FeCo<sub>2</sub> (#187) was studied in DFT-r2SCAN, where its density of states within about 0.2 eV of the Fermi level equals 0.989 states/eV per atom, its spin polarisation near the Fermi level equals -74.47 % and its largest spin moment on one atom equals 2.679 μB.
InSn(10-10) surface (#194) (15.9 Å thick film) was studied in DFT-r2SCAN, where its surface energy equals 0.49 J/m².
Within PBEsol+D3(BJ), InGaO<sub>3</sub>(0001) surface (#148) (18.6 Å thick film) is found to have a calculated smallest direct gap of 1.889 eV. Measurements on bulk InGaO3 (β-Ga2O3 type, C2/m) find a band gap of 3.3 eV (approximate).
Within WC, ZrCuSiAs(100) surface (#129) (5.5 Å thick film) (remark: doubtful: it includes the strain energy of another functional's geometry) is found to have a surface energy of 2.00 J/m².
Al at the C position (Al<sub>C</sub>) in Ge<sub>3</sub>C (#115) (1 out of 8) was studied in DFT-PBEsol, where its substitution energy equals -0.66 eV.
Within rev-vdW-DF2, Mo<sub>3</sub>WSe<sub>2</sub>Te<sub>6</sub> (#25) (remark: doubtful) is found to have a hole mass (harmonic mean over directions) of 1.501 m_e.
Within DFT-PBE, Sn(0001) surface (#194) (d<sub>slab</sub> = 15.3 Å, hydrogen termination) is found to have a surface energy relative to the bulk and H2 molecules of 0.373 J/m².
rhombohedral Bi(11-20) surface (9.2 Å thick film) was studied in DFT-PBE (remark: doubtful), where its density of states within about 0.2 eV of the Fermi level equals 0.247 states/eV per atom.
A neutral Ni-on-Si antisite (Ni<sub>Si</sub>) (next to 1 Co and 3 Ni) in CoNiSi<sub>4</sub> (#2) (36-atom supercell) was studied in DFT-PBE, where its density of states within about 0.4 eV of the Fermi level equals 0.312 states/eV per atom.
cubic AlSb(110) surface (10.9 Å thick film) was studied in DFT-HSE06, where its electron affinity equals 4.18 eV. Measurements on it find an electron affinity of 3.6 eV ((110) face, photoelectric threshold minus the band gap).
A (111) surface slab of PtNi<sub>3</sub> (ca. 8 Å thick, outermost platinum exchanged for iron) was studied in DFT-PBEsol, where its net moment equals 0.94 μB per atom.
Within MACE-MPA-0 (machine-learned potential), NbWSi4 (Cmmm) is found to have a bulk modulus of 248 GPa.
Within DFT-r2SCAN, Nb substituting for Ti (next to 4 C and 2 N) in Ti2CN (P4/mmm) (1 in 16) is found to have a density of states within about 0.4 eV of the Fermi level of 0.311 states/eV per atom.
Sc at the Ti position (Sc<sub>Ti</sub>) in C54 TiSi<sub>2</sub> (#70) (1 out of 12) was studied in MACE-MPA-0 (machine-learned potential), where its substitution energy equals 0.77 eV.
A neutral Se-on-S antisite (site 3 of 3) in Pb6S5Se (P2/m) (24-atom cell, from the pure elements) was studied in DFT-r2SCAN, where its defect formation energy equals 0.00 eV.
MgSiO3 (C2/m) was studied in RPBE (remark: doubtful: it includes the strain energy of another functional's geometry), where its energy of formation equals -2.39 eV per atom. Experimentally, MgSiO3 (enstatite, Pbca) has a formation enthalpy of -1545.6 kJ/mol, or -3.2038 eV/atom (298 K, assessed for consistency with phase equilibria).
ordered Sn<sub>0.5</sub>Ge<sub>0.5</sub>O<sub>2</sub> (#7) was studied in HSE06@PBE, where its calculated widest gap near the Fermi level equals 4.361 eV and its calculated gap between filled and empty levels equals 4.361 eV.
The (11-20) surface of MgSiN2 (R-3m) (5.7 Å film) was studied in r²SCAN+rVV10 (remark: doubtful: it includes the strain energy of another functional's geometry), where its surface energy equals 2.16 J/m².
Al<sub>3</sub>BN<sub>4</sub> (#215) was studied in DFT-PBE, where its static permittivity equals 10.0.
TaW3Ag (Cm) was studied in PET-OMAD-S (machine-learned potential) (remark: without LO-TO splitting), where its top optical phonon equals 190 cm⁻¹.
Within WC, N at the O position (N<sub>O</sub>) (next to 3 Mg and 1 Zn) in ordered Mg<sub>0.5</sub>Zn<sub>0.5</sub>O (#156) (1 out of 18) (remark: doubtful: it includes the strain energy of another functional's geometry) is found to have a substitution energy of 5.48 eV.
zinc-blende BP (F-43m) was studied in DFT-PBE, where its lattice constant a equals 4.546 Å, its density equals 2.953 g/cm³, its mean distance to the nearest neighbour equals 1.969 Å and its mean distance from B to its 4 nearest neighbours equals 1.969 Å. Measurements on it find a = 4.537 Å (zinc blende) and a density of 2.9 g/cm³.
InBNSb(11-20) surface (#160) (9.0 Å thick film) was studied in PET-MAD-S 1.6 (machine-learned potential), where its surface energy equals 0.62 J/m².
Within DFT-PBE, Ta3B4 (Immm) (remark: doubtful: it includes the strain energy of another functional's geometry) is found to have an energy of formation of -0.77 eV per atom.
TaMo<sub>3</sub>S<sub>6</sub>Se<sub>2</sub> (#6) was studied in PBE+D3(BJ), where its lattice constant a equals 5.580 Å, its lattice constant b equals 3.222 Å and its lattice constant c equals 12.15 Å.
YGa3N4 (Pm) was studied in HSE06@PBE, where its calculated band gap equals 2.30 eV.
A (0001) film of ScCd3 (about 10 Å thick, with Mg for the outermost Cd) was studied in HSEsol (remark: doubtful: this k-mesh is coarse for a metal), where its work function equals 4.02 eV.
Within optB88-vdW, a 2D form of PdSeO<sub>3</sub> (#11) (2-layer slab) is found to have an electron affinity of 4.31 eV.
Within PET-MAD-S 1.6 (machine-learned potential), P substituting for Se (site 2 of 4) in WHf3Se8 (Pmm2) (1 in 16) (remark: doubtful: it includes the strain energy of another functional's geometry) is found to have a substitution energy of 1.95 eV.
Zn at the In position (Zn<sub>In</sub>) (site 2 of 2) in Zr<sub>3</sub>Ag<sub>3</sub>In<sub>2</sub> (#25) (1 out of 8) was studied in MACE-MPA-0 (machine-learned potential), where its substitution energy equals 0.29 eV.
Within DFT-PBE, Ni2Pd2Pt2Si3 (Amm2) is found to have a density of states within about 0.4 eV of the Fermi level of 0.257 states/eV per atom and an energy of mixing from Pd4Pt2Si3 and Ni4Pt2Si3 in the Amm2 structure of 44.51 meV/atom.
Ga<sub>2</sub>Al<sub>2</sub>As<sub>3</sub>Sb (#160) was studied in DFT-PBEsol (remark: without LO-TO splitting), where its top optical phonon equals 356 cm⁻¹.